Simulation summary

With DFT-r2SCAN, we obtain for Fe2Pt3Al (Cmmm) (spins ferromagnetic) a magnetic moment per atom of 1.14 μB per atom.
With DFT-HSE06, we obtain for Mg2MnSe3 (Imm2) (at 2 GPa) a magnetic moment per atom of 0.83 μB per atom.
With rVV10, we obtain for tetragonal BiUTe (P4/nmm) (+3% biaxial strain in the (001) plane, other dimensions held) a magnetic moment per atom of 0.92 μB per atom. Experiment gives unstrained BiUTe (P4/nmm) a saturation moment per atom of 0.7333 μB (single crystal, along c, 2 K, VSM magnetisation against field).
Calculations on tetragonal Pt5Cr (P4/mmm) (+1% biaxial strain in the (001) plane) with DFT (LDA) (remark: doubtful) yield a magnetic moment per atom of 0.00 μB per atom.
Calculations on CdCuMg2O4 (Pmm2) with vdW-DF-cx yield a magnetic moment per atom of 0.00 μB per atom.
With DFT-r2SCAN, we obtain for orthorhombic Al2Rh3Ni3 (Pmmm) (on the lattice of Pt3Rh3Al2) a magnetic moment per atom of 0.37 μB per atom.
With DFT (LDA), we obtain for tetragonal BiCeTe (P4/nmm) a magnetic moment per atom of 0.24 μB per atom.
Calculations on Fe5Zn (Cmmm) with BLYP yield a magnetic moment per atom of 1.81 μB per atom.
Calculations on cubic Co3Al (Pm-3m) (+3% biaxial strain in the (001) plane, other dimensions held) with DFT-PBEsol yield a magnetic moment per atom of 0.97 μB per atom.
Calculations on D019 GaFe3 (P6_3/mmc) (spins up-up-down) with DFT-r2SCAN yield a magnetic moment per atom of 0.56 μB per atom.
With DFT-r2SCAN, we obtain for monoclinic Fe7Hf2 (C2/m) (+2.25% shear strain between [100] and [010]) a magnetic moment per atom of 1.73 μB per atom.
With DFT (LDA), we obtain for hexagonal Fe3As (P6_3/mmc) a magnetic moment per atom of 1.74 μB per atom.